| Crystal | Space group | Method | Bulk modulus B0 [GPa] | measured |
|---|---|---|---|---|
| Ni2ZnSi | Fm-3m, No. 225 | r2SCAN meta-GGA | 199 | - |
| RbBiO3 | R-3 | r2SCAN meta-GGA | 59 | - |
| HfMo7 | Im-3m, No. 229 | r2SCAN meta-GGA | 247 | - |
| Pt2Zn | P-3m1, No. 164 | r2SCAN meta-GGA | 218 | - |
| Ca2Al2SiO7 (C2AS) | P21, No. 4 | r2SCAN meta-GGA | 109 | Ca2Al2SiO7 (alloy, P-421m): bulk modulus 106.1 GPa (synchrotron X-ray diffraction) |
| Hf2HS | P4/nmm, No. 129 | r2SCAN+rVV10 | 126 | - |
| La4CuAu2As8 | P2, No. 3 | r2SCAN meta-GGA | 71 | - |
| Ir19Al16Si26 | I4/mmm, No. 139 | r2SCAN meta-GGA | 186 | - |